{"formula": "In2AlAs3", "sg": "P3m1", "xc": "GGA-PBEsol", "volume [Å^3/atom]": 26.3}
{"formula": "hexagonal-diamond Ge", "sg": "P63/mmc", "xc": "GGA-PBEsol", "volume [Å^3/atom]": 23.0, "lab value": "Ge (Fd-3m): volume 22.63 Å³/atom (diffraction)"}
{"formula": "Cs3KLi2P2", "sg": "Pm", "xc": "GGA-PBEsol", "remark": "without LO-TO splitting", "highest phonon wavenumber at q = 0 (without LO–TO splitting) [cm-1]": 506}
{"formula": "AuScSe2", "sg": "P-3m1", "xc": "r2SCAN meta-GGA", "E_form [eV atom⁻¹]": -1.05}
{"formula": "Mg6SSe5", "sg": "C2/m", "xc": "GGA-PBEsol", "hole conductivity effective mass (directional harmonic mean) [m0]": 0.368, "shear modulus (VRH average) [GPa]": 45.69, "Young's modulus (Voigt–Reuss–Hill average) [GPa]": 111.6, "Voigt-Reuss-Hill Poisson ratio ν_VRH": 0.221, "polycrystalline longitudinal sound velocity [km s⁻¹]": 5.638, "transverse sound velocity vt of the polycrystalline aggregate [km s⁻¹]": 3.374}
{"formula": "SnZnBr6", "sg": "R-3", "xc": "SCAN", "computed band gap [eV]": 1.20}
{"formula": "GaCuZr4C2", "sg": "P-6m2", "xc": "GGA-PBEsol", "lowest Γ-point phonon frequency excluding acoustic modes (imaginary reported as negative) [cm-1]": 48.92}
{"formula": "SnWSSe3", "sg": "Pmn21", "xc": "r2SCAN+rVV10", "density of states N(E) averaged over approximately EF ± 0.4 eV [states/eV per atom]": 0.346}
{"formula": "TiZr2Al", "sg": "P4/mmm", "xc": "HSE06 hybrid DFT", "remark": "doubtful: it includes the strain energy of another functional's geometry", "E_form [eV atom⁻¹]": -0.19}
{"formula": "Mo2V3Nb4", "sg": "P-3m1", "xc": "HISS", "volume [Å^3/atom]": 15.7}
{"formula": "AuCu3V2Nb4", "sg": "Amm2", "xc": "r2SCAN meta-GGA", "calculated density [g cm⁻³]": 9.422, "mean nearest-neighbour distance [Å]": 2.665, "a [Å]": 4.544, "b lattice parameter [Å]": 4.547, "lattice parameter c [Å]": 14.69, "average bond length from Au to its 14 closest atoms [Å]": 2.883}
{"formula": "MgCd3Te4", "sg": "R3m", "xc": "GGA-PBEsol", "remark": "without LO-TO splitting", "highest phonon wavenumber at q = 0 (without LO–TO splitting) [cm-1]": 259}
{"formula": "TeO2 (tellurium dioxide)", "sg": "C2", "case": "+3% biaxial strain in the (100) plane, other dimensions held", "xc": "r2SCAN meta-GGA", "mean nearest-neighbour distance [Å]": 1.881, "distance from tellurium to the closest atom in its first coordination shell [Å]": 1.841, "longest Te–neighbour distance in the first coordination sphere [Å]": 1.979}
{"formula": "NbV3Ni8", "sg": "Immm", "xc": "CHGNet 0.3.0 (machine-learned potential)", "lowest Γ-point phonon frequency excluding acoustic modes (imaginary reported as negative) [cm-1]": -86.60}
{"formula": "Ca4PCl5", "sg": "C2/m", "case": "-2% uniaxial strain along [100]", "xc": "DD-PBE0", "computed minimum direct band gap [eV]": 3.934}
{"formula": "CuFeN", "sg": "P4/nmm", "case": "at 12 GPa", "xc": "r2SCAN meta-GGA", "a [Å]": 2.785, "lattice parameter c [Å]": 7.474, "calculated density [g cm⁻³]": 7.642, "mean nearest-neighbour distance [Å]": 1.950}